Simulation summary

* Ir2GaSb in P-6m2: DFT-PBE (remark: without LO-TO splitting) top zone-centre optical mode 181 cm-1
* Sr2Ge in P63/mmc: SevenNet-0 (machine-learned potential) (remark: without LO-TO splitting) top zone-centre optical mode 123 cm-1
* cubic perovskite KCaF3: DFT-PBE (remark: without LO-TO splitting) top zone-centre optical mode 402 cm-1
* Ge2Bi2S5 in Cm: PET-MAD-S 1.6 (machine-learned potential) (remark: without LO-TO splitting) top zone-centre optical mode 280 cm-1
* NiAl7 in I4/mmm, +3.6% biaxial strain in the (001) plane, other dimensions held: MEAM (force field) (remark: without LO-TO splitting) top zone-centre optical mode 350 cm-1
* ζ-Fe2N-type W2C, -1.6% uniaxial strain along [001]: PET-OMat-S (machine-learned potential) (remark: without LO-TO splitting) top zone-centre optical mode 720 cm-1
* AgGaS2 in R3m: DFT-PBE (remark: without LO-TO splitting) top zone-centre optical mode 349 cm-1 [lab value: AgGaS2 (I-42d): highest zone-centre phonon = 368 cm⁻¹ (a transverse E mode)]
* Mg2SiO4 in Fd-3m: DFT-PBEsol (remark: without LO-TO splitting) top zone-centre optical mode 810 cm-1 [lab value: highest zone-centre phonon = 834 cm⁻¹ (Raman)]